CuAu-ordered GaAlN2 (P-4m2) by HSE06 hybrid DFT → mean atomic volume 10.9 Å³ per atom
W2Pt (I4/mcm) by GGA-PBEsol → mean atomic volume 16.1 Å³ per atom
K2CdSiO4 (I-4) by vdW-DF3-opt2 → mean atomic volume 15.7 Å³ per atom
Ca2MgN2 (C2/m), +1% biaxial strain in the (001) plane by r²SCAN+D3(BJ)-ATM → mean atomic volume 17.3 Å³ per atom
GaAlB2Sb4 (Amm2) by GGA-PBEsol → mean atomic volume 23.0 Å³ per atom
SbGa2NAs2 (Imm2) by rMS-RPBEl → mean atomic volume 21.2 Å³ per atom
TiNb2Mo (Fm-3m) by PET-OMAD-S (machine-learned potential) → mean atomic volume 16.4 Å³ per atom
Gd2MnFe2 (Immm), 2.5 GPa by PET-OMat-S (machine-learned potential) (remark: doubtful: it relaxed to a cell whose proportions differ from the given one's by over 8%) → mean atomic volume 17.9 Å³ per atom
CaHgO2 (R-3m), +4.5% uniaxial strain along [11-20] by r2SCAN meta-GGA → mean atomic volume 17.9 Å³ per atom
HfNbN2 (P-3m1) by optB88-vdW → mean atomic volume 11.2 Å³ per atom
C54 titanium digermanide (Fddd), (001)-plane biaxial strain: -1% by optB86b-vdW → mean atomic volume 15.9 Å³ per atom; vs measured: unstrained TiGe2 (Fddd): volume = 15.97 Å³/atom (diffraction)
Be3ZnTe4 (P-43m) by PET-OMAD-S (machine-learned potential) → mean atomic volume 23.6 Å³ per atom
Ca2HgZnTe4 (R3m) by r²SCAN+D4 → mean atomic volume 37.1 Å³ per atom
TiMg2 (P6/mmm) by HSE06 hybrid DFT → mean atomic volume 20.0 Å³ per atom
ScAgZn2 (F-43m) by MS-B86bl → mean atomic volume 16.8 Å³ per atom
zirconium trisulfide (P2_1/m), (001)-plane biaxial strain: -2.4% by rev-vdW-DF2 → mean atomic volume 20.1 Å³ per atom
TiTa3Si2 (Fmm2), (001)-plane biaxial strain: +0.5% by PET-OMat-S (machine-learned potential) → mean atomic volume 16.1 Å³ per atom
ZrTaMo2Ge2 (P4mm) by r²SCAN-L → mean atomic volume 17.0 Å³ per atom
Ca3Ti2O7 (I4/mmm) by GGA-PBEsol → mean atomic volume 11.9 Å³ per atom
PtAgCu2 (Cmmm) by HISS → mean atomic volume 14.0 Å³ per atom
Cu2ZnGeTe3Se (P1) by GGA-PBEsol → mean atomic volume 25.2 Å³ per atom
AuPdAgIn (Pmmm) by HSE06 hybrid DFT → mean atomic volume 17.5 Å³ per atom
Nb3B4 (Immm) by optPBE-vdW → mean atomic volume 10.6 Å³ per atom; vs measured: volume = 10.97 Å³/atom (diffraction)
Ba2CuO2F2 (I4/mmm) by r²SCAN+D3(BJ) → mean atomic volume 15.8 Å³ per atom
TiMoC (R-3m) by r2SCAN meta-GGA → mean atomic volume 12.7 Å³ per atom
Ti2W3 (R-3m) by EAM (force field) → mean atomic volume 16.7 Å³ per atom
Ti3B4 (Immm) by r²SCAN+rVV10+SOC → mean atomic volume 9.6 Å³ per atom
SnGe6Si (R3m) by PET-OMAD-S (machine-learned potential) → mean atomic volume 23.8 Å³ per atom
CsKAg2O4 (C2) by r2SCAN meta-GGA → mean atomic volume 22.8 Å³ per atom
gamma-Nb4N3 (I4/mmm) by PET-OMat-S (machine-learned potential) → mean atomic volume 12.2 Å³ per atom
Ba3SrCa2S6 (Cm) by GGA-PBEsol → mean atomic volume 27.6 Å³ per atom
BaMgAl (I4/mmm), +1% uniaxial deformation along [110] by PET-OMAD-S (machine-learned potential) → mean atomic volume 31.0 Å³ per atom